Simulation summary

| Formula | Space group | System | expt. | Method | Result |
|---|---|---|---|---|---|
| ε-TiO | - | +3% biaxial strain in the (0001) plane | - | DFT-HSE06 | lowest optical phonon at the zone centre (negative if imaginary) 254.9 cm⁻¹ |
| NaHHfF6 | P1 | - | - | DFT-HSE06 | lowest optical phonon at the zone centre (negative if imaginary) 72.70 cm⁻¹ |
| Cd3ZnSeTe3 | R3m | - | - | DFT-r2SCAN | lowest optical phonon at the zone centre (negative if imaginary) 24.44 cm⁻¹; mean lattice thermal conductivity at 300 K 3.816 W/(m K); lattice thermal conductivity across the c axis at 300 K 4.131 W/(m K); mean lattice thermal conductivity at 300 K with a single isotope of each element 3.865 W/(m K) |
| alpha-TeO2 | - | - | electronic permittivity 5.38 (alpha, tetragonal paratellurite, single crystal, along c, 300 K, FT-IR reflectance), refractive index 2.26 (at 633 nm), size of the birefringence 0.16 (paratellurite, single crystal, at 589 nm) | DFT-r2SCAN | lowest optical phonon at the zone centre (negative if imaginary) 56.07 cm⁻¹; mean electronic relative permittivity 5.006; long-wavelength refractive index (mean over directions) 2.237; birefringence (extraordinary less ordinary index) 0.142 |
| Cu2SnTe3 | Imm2 | +1% biaxial strain in the (010) plane | - | DFT-PBEsol | lowest optical phonon at the zone centre (negative if imaginary) 46.33 cm⁻¹ |
| delta-WN | P-6m2 | -1% biaxial strain in the (10-10) plane | - | DFT-r2SCAN | lowest optical phonon at the zone centre (negative if imaginary) 479.0 cm⁻¹ |
| CaCu4Cd | F-43m | on the lattice of CaCu4In | - | DFT-r2SCAN | lowest optical phonon at the zone centre (negative if imaginary) 97.23 cm⁻¹ |
| CoPtGe | F-43m | on the lattice of RhPtGe | - | DFT-PBEsol | lowest optical phonon at the zone centre (negative if imaginary) 167.3 cm⁻¹ |